Within DFT-PBE, Zr2PtNi (space group P4/mmm) is found to have an average DOS within approximately ±0.2 eV of the Fermi level of 1.109 states/eV per atom and an average Fermi velocity of 3.998 10⁵ m/s. TiGeO4 (space group P21/c) was studied in DFT-PBEsol, where its computed min. direct gap equals 1.376 eV. In experiments on unstrained Ni3Al (L12, Pm-3m), the saturation moment per atom is 0.0575 μB. Within DFT-PBEsol, L12 Ni3Al ([001] axis strained uniaxially by +2.4%) is found to have a net magnetization of 0.16 μ_B/atom. HfZrTiN3 (space group C2/c) was studied in DFT-PBEsol, where its formation energy from the elements equals -1.88 eV/atom. 2H-CuAlO2 (+1.2% biaxial strain parallel to (0001)) was studied in PET-MAD-S 1.6 (machine-learned potential), where its strain energy equals 3.152 meV per atom and its half-trace of the in-plane stress tensor (compression negative) equals 4.139 GPa. In experiments on Bi2SeTe2 (ordered tetradymite, quintuple layers Te-Bi-Se-Bi-Te, R-3m), the highest zone-centre phonon is 154.6 cm⁻¹ (single crystal, 10 K, Raman scattering). Within PBE+D3(BJ), Bi2SeTe2 (space group R3m) (remark: without LO-TO splitting) is found to have an ω_max(Γ) of 152 cm^-1. Within hybrid DFT (HSE06), TiSi2O6 (space group C222) (+1.5% biaxial strain parallel to (001)) is found to have a computed band gap of 5.92 eV. In experiments on AuZn (Pm-3m), the volume is 15.58 Å³/atom (diffraction). AuZn (space group R-3m) was studied in PBE+D3, where its volume equals 15.9 A^3/atom. Experiment gives Hf (P63/mmc) a = 3.195 Å and a density of 13.1 g/cm³ (hex). Within DFT-PBE, hcp Hf (space group P63/mmc) is found to have a length of lattice vector a of 3.210 Å, a unit cell dimension c of 5.066 Å, a density of 13.11 g/cm^3 and an average nearest-neighbor distance of 3.139 Å. Within PET-OMAD-S (machine-learned potential), In2GaAlSb4 (space group Pm) (-1.6% biaxial strain parallel to (100)) is found to have a volume of 31.1 A^3/atom. Rb2Pd3Se4 (space group Fddd) (+1.5% biaxial strain parallel to (001)) was studied in DFT-PBEsol, where its volume equals 26.7 A^3/atom. Na6CdBr8 (space group Fm-3m) was studied in r2SCAN+D3(BJ), where its electron effective mass m* equals 0.43 m_e. GeSi5C6 (space group P3m1) (cell parameters taken from PbSi5C6) was studied in PBE0@PBE, where its computed min. direct gap equals 4.719 eV. Within DFT-PBE, Sr2CaGa3Si3H3 (space group R3) is found to have a formation energy from the elements of -0.39 eV/atom. CaAl2SnO6 (space group R32) was studied in SevenNet-0 (machine-learned potential), where its formation energy from the elements equals -2.52 eV/atom. ZnN2H4Te (space group P21) was studied in DFT-PBEsol (remark: without LO-TO splitting), where its ω_max(Γ) equals 3314 cm^-1. LuAgS2 (space group I41/amd) (-0.8% biaxial strain parallel to (100)) was studied in HSE06@PBE, where its computed band gap equals 1.77 eV. ordered Si0.25Ge0.75 (space group P-6m2) ([1-100] axis strained uniaxially by +1%) was studied in AM05, where its strain energy equals 0.934 meV per atom and its uniaxial stress (+ tensile, − compressive) equals 1.354 GPa. In experiments on MgGeN2 (Pna21), the band gap is 4.28 eV (film, optical transmittance). MgGeN2 (space group R-3m) (+1.6% uniaxial strain along [0001], other dimensions held) was studied in HSEsol, where its computed band gap equals 3.26 eV. Within rev-vdW-DF2, PbCdO2 (space group P4mm) (remark: doubtful) is found to have an electron effective mass m* of 0.70 m_e. A sheet of Hf3S5Se was studied in RPBE, where its electron effective mass m* equals 0.45 m_e. Fe7Ni (space group Im-3m) (+1.6% biaxial strain parallel to (111)) was studied in EAM (force field), where its volume equals 11.7 A^3/atom. Within PET-OMat-S (machine-learned potential), PtNiGe (space group P3m1) is found to have a modulus of rigidity (Hill average) of 35.95 GPa, a Young's modulus (Voigt–Reuss–Hill average) of 99.54 GPa, an elastic tensor component C11 of 239.6 GPa, an elastic tensor component C12 of 155.3 GPa, an elastic tensor component C13 of 116.3 GPa and an elastic tensor component C33 of 136.4 GPa. Sc4InN5 (space group Immm) (+1.5% biaxial strain in the (001) plane) was studied in DFT (r2SCAN), where its volume equals 12.0 A^3/atom. An isolated sheet of HfSSe was studied in DFT-PBEsol, where its computed min. direct gap equals 0.622 eV. HgMg2S3 (space group P63mc) was studied in MACE-MPA-0 (machine-learned potential), where its volume equals 24.5 A^3/atom. SnPtTe4 (space group P2/m) ([010] axis strained uniaxially by -1%) was studied in PBE+D3(BJ), where its d_max from Sn to its first coordination shell equals 2.985 Å and its avg. transverse strain ε_T equals 0.351 %. Within PW91, Al2CS (space group R-3m) is found to have an average DOS within approximately ±0.2 eV of the Fermi level of 0.033 states/eV per atom. AuAlO2 (space group I4mm) (at 8 gigapascals) was studied in r2SCAN+rVV10, where its computed band gap equals 0.00 eV. Experimentally, CoPt (tetragonal, P4/mmm) has a saturation moment per atom of 1.18 μB (low temperature). Within r2SCAN+rVV10, CoPt (space group Pm-3m) is found to have a net magnetization of 1.23 μ_B/atom. GeSb2O6 (space group R3) was studied in DFT-PBEsol, where its formation energy from the elements equals -1.24 eV/atom. AuPdSnBi (space group P3m1) (cell parameters taken from AuCuSnBi) was studied in DFT-PBEsol, where its average nearest-neighbor distance equals 2.700 Å and its ⟨d⟩ from the Pd site to its 8 NNs equals 2.758 Å.